DFT results

Task: estimate the r2SCAN result for Mo2RhCu (Pmmm).
Answer: transverse wave speed cT in a polycrystalline solid 3.100 km/s and Debye temperature (elastic) 428.2 K

Task: estimate the PBEsol result for Ti4BN3 (R-3m) (remark: without LO-TO splitting).
Answer: highest phonon wavenumber at q = 0 (without LO–TO splitting) 725 1/cm

Q: What does PBEsol give for ScGa3Al4N8 (P3m1)?
A: The ΔHf is -1.14 eV atom⁻¹.

Task: estimate the r2SCAN result for HfSi (Fm-3m).
Answer: mean atomic volume 19.1 Å³/atom
When HfSi (Pnma) is measured, the volume is 16.97 Å³/atom (diffraction).